1. rutile SnO2, +3% uniaxial strain along [001]: MACE-MPA-0 (machine-learned potential) average volume per atom 13 A^3/atom; vs observed: unstrained SnO2 (P42/mnm): volume 11.92 Å³/atom (diffraction)